First-principles data

TiNi2Pd (space group P4/mmm) | SevenNet-0 (machine-learned potential) (remark: doubtful: it relaxed to a cell whose proportions differ from the given one's by over 8%) | formation enthalpy: -0.48 eV atom⁻¹
ZnGa2SSe3 (space group P1) | hybrid DFT (HSE06) | electron band mass: 0.18 mₑ
Ru5Ni2Si2Ge2 (space group P3m1) | DFT (PBEsol) | volume per atom: 13.3 A^3/atom
tetragonal Pd5CuIn4 (space group P4/mmm) | DFT (r2SCAN) | formation enthalpy: -0.48 eV atom⁻¹
PtAuBi2 (space group P-3m1) | DFT (r2SCAN) | lattice parameter a: 4.497 Å | unit-cell parameter c: 5.605 Å | mass per unit volume: 13.70 g/cm3 | average distance from each atom to its closest neighbor: 2.838 Å
monoclinic Ga7P2As3Sb2 (space group Cm) | r²SCAN+rVV10 | volume per atom: 23.4 A^3/atom
tetragonal Mn2Au3Al (space group P4mm) | PET-OMat-S (machine-learned potential) | lowest zone-center optical phonon frequency (negative if imaginary): 55.35 cm^-1
luzonite (Cu3AsS4), under biaxial strain of +2.4% in the (100) plane | DFT-LDA | density of states within about 0.2 eV of the Fermi energy: 0.145 states/eV per atom
SnBr2 (space group Pnma), +1.5% uniaxial strain along [001] | hybrid DFT (HSE06) | theoretical smallest direct gap: 3.149 eV; vs experiment: unstrained SnBr2 (Pnma): band gap 3.4 eV
CsPbBr3 (space group Cmcm), +1% uniaxial strain along [100] | DFT (r2SCAN) | volume per atom: 38.9 A^3/atom; vs experiment: unstrained CsPbBr3 (Pnma): volume 39.66 Å³/atom (293 K, diffraction)
Hf2SnS4Se2 (space group P3m1), at 1 GPa | r²SCAN+D3(BJ) | theoretical smallest direct gap: 1.613 eV
Mn5Co6Ga (space group Cmmm) | HSEsol (remark: doubtful: the cell isn't fully relaxed) | theoretical Eg: 0.00 eV
cubic Au2PdAg (space group Fm-3m) | DFT (PBEsol) | formation enthalpy: -0.06 eV atom⁻¹
monoclinic C3H6O (space group P21/c) | r²SCAN+D3(BJ) | electron band mass: 3.16 mₑ
trigonal Ir7RhNi2 (space group P3m1), +1.5% uniaxial strain parallel to [0001] | MACE-MPA-0 (machine-learned potential) | volume per atom: 13.9 A^3/atom
tetragonal Zr2AgNi3In2 (space group P-4m2) | SevenNet-0 (machine-learned potential) (remark: doubtful: it relaxed to a cell whose proportions differ from the given one's by over 8%) | C44: 30.59 GPa | Hill-averaged Poisson ratio: 0.427 | longitudinal wave speed cL in a polycrystal: 4.303 km s⁻¹ | shear sound speed (polycrystalline): 1.534 km s⁻¹ | Debye temperature from elastic constants: 202.7 K
CrB-type niobium monoboride (space group Cmcm), under biaxial strain of +2% in the (010) plane | DFT (r2SCAN) | lattice parameter a: 3.362 Å | length of lattice vector b: 8.668 Å | unit-cell parameter c: 3.230 Å | mass per unit volume: 7.319 g/cm3 | average distance from each atom to its closest neighbor: 2.180 Å | shortest center-to-vertex distance in the Nb coordination polyhedron: 2.443 Å; vs experiment: NbB (Cmcm): a = 3.298, b = 8.724, c = 3.166 Å (diffraction, on the paper's own axes); unstrained NbB (orthorhombic, Cmcm): density 7.6 g/cm³ (theoretical density)
triclinic MgZn3Hg2S6 (space group P1) | PBEsol0 | volume per atom: 21.5 A^3/atom
LaLiCdAs2 (space group P3m1), -1.5% biaxial strain in the (0001) plane | WC | electron band mass: 0.37 mₑ
trigonal ordered In0.5Ga0.5P (space group P3m1) | vdW-DF-cx | harmonic mean of the directional hole effective masses: 0.188 mₑ
LaOsSbO6 (space group P312) | CHGNet 0.3.0 (machine-learned potential) | volume per atom: 14.2 A^3/atom
GeAt2 (space group P63mc) | RS-DDH | theoretical smallest direct gap: 1.752 eV
Mn3P4 (space group Immm) | DFT-LDA | density of states within about 0.2 eV of the Fermi energy: 0.598 states/eV per atom | spin polarisation near the Fermi level: 0.76 % | largest atomic spin magnetic moment: 3.439 μB
monoclinic Cd4In2AsPN8 (space group Pm), with the lattice vectors of Zn4In2AsPN8 | hybrid DFT (HSE06) | theoretical smallest direct gap: 2.116 eV